Benchmark for BaLuCuFeO5 (P4mm)

Volume
- calculated, r²SCAN: 12.61 Å³/atom
- calculated, r²SCAN+U: 12.71 Å³/atom
- expt.: 12.58 Å³/atom (diffraction)